DFT results

[revTPSS] D022 VNi3: spin moment of V = 0.00 μB, spin moment of Ni = 0.00 μB
[BLYP] orthorhombic Mg2Cu (space group Fddd): formation energy = -0.19 eV/atom [experiment: formation enthalpy = -28.65 kJ/mol, or -0.09898 eV/atom (calorimetry)]
[SCAN] pyrite-type MnSe2: volume = 21.7 Å³/atom [experiment: volume = 22.02 Å³/atom (diffraction)]
[r2SCAN] monoclinic SrGa2O4 (space group P21/c): static dielectric constant = 9.9 [experiment: static permittivity = 9.2 (ceramic, microwave frequency, sintered at 1275 C)]
[G0W0@HSE06] cubic BAs, using the r²SCAN-relaxed structure: calculated least direct gap = 4.49 eV [experiment: smallest direct gap = 4.12 eV (298 K, ellipsometry)]
[r2SCAN0] NaCl-type SmS, 4f electrons not frozen in the core: formation energy = -2.54 eV/atom [experiment: formation enthalpy = -2.238 eV/atom (298 K)]
[optB88-vdW] CsNO3 (space group P31): lattice constant a = 10.822 Å, lattice constant c = 7.665 Å [experiment: a = 10.902, c = 7.74 Å (diffraction)]
[vdW-DF3-opt2] HoVO4 (space group I41/amd): formation energy = -3.24 eV/atom
[PBE] triclinic Na2Be4(B2O5)(BO3)2 (space group P1): volume = 9.9 Å³/atom
[optB88-vdW] half-Heusler ZrNiSn (space group F-43m): formation energy = -0.71 eV/atom
[r2SCAN+D4] Rb2CuVS4 (space group Fddd): volume = 26.3 Å³/atom [experiment: volume = 26.55 Å³/atom (293 K, diffraction)]
[BLYP] orthorhombic ZnSiN2: formation energy = -0.68 eV/atom
[r2SCAN-L] Fe3Al2Si4 (space group Cmcm): formation energy = -0.28 eV/atom
[optB88-vdW] chalcopyrite ZnSiP2 (space group I-42d): volume = 19.3 Å³/atom
[AM05] cubic Cu2NiSn (space group Fm-3m): magnetic moment = 0.00 μB/atom
[revTPSS] orthorhombic KIn(TeO3)2 (space group Pnma): formation energy = -1.36 eV/atom
[BEEF-vdW] α-La: volume = 37.5 Å³/atom [experiment: volume = 37.42 Å³/atom (diffraction)]
[OFR2] hexagonal Pd2Ge: magnetic moment = 0.00 μB/atom
[r2SCAN+D4] cubic AlV4S8 (space group F-43m): formation energy = -1.23 eV/atom
[vdW-DF2] BaCuTeF (space group P4/nmm): calculated least direct gap = 1.14 eV [experiment: band gap = 2.3 eV (298 K, bulk sample)]
[r2SCAN] orthorhombic SrZrO3 (space group Pnma): formation energy = -3.60 eV/atom [experiment: formation enthalpy = -1767.3 kJ/mol (298 K)]
[PBEsol] monoclinic KCu3S2 (space group C2/m): volume = 17.2 Å³/atom [experiment: volume = 18.23 Å³/atom (diffraction)]
[MS2] cubic ErPdBi (space group F-43m): isotropic shear modulus = 44.8 GPa, isotropic Young's modulus = 116 GPa, isotropic Poisson's ratio = 0.294, elastic constant C11 = 150 GPa, elastic constant C12 = 65.7 GPa, elastic constant C13 = 65.7 GPa [experiment: Young's modulus = 110 GPa (half-Heusler, polycrystal, PEM)]
[rVV10] tetragonal EuPd2Si2 (space group I4/mmm): volume = 18.3 Å³/atom